Simulation summary

| compound | symmetry | method | result | experimental value |
|---|---|---|---|---|
| F2 O1 Th1 | P2_1/m | r²SCAN | density 7.54 g/cm³; cohesive energy 6.93 eV/atom | F2 O1 Th1 (phase not stated): density 9.1 g/cm³ |
| C14 ZrV2 | - | GGA-PBE | volume 16.5 Å³ per atom | ZrV2 (Fd-3m): volume 17.23 Å³/atom (diffraction) |
| Co1 La2 O6 Tc1 | P2_1/c | r2SCAN+U | largest atomic moment 2.53 μB; magnetisation 0.00 T; lead of parallel spins over the best other order -99 meV per magnetic atom | - |
| Au1 Bi1 Br6 | C2/c | r2SCAN+rVV10 | volume 31.0 Å³ per atom | Au1 Bi1 Br6 (P-1): volume 31.30 Å³/atom (diffraction) |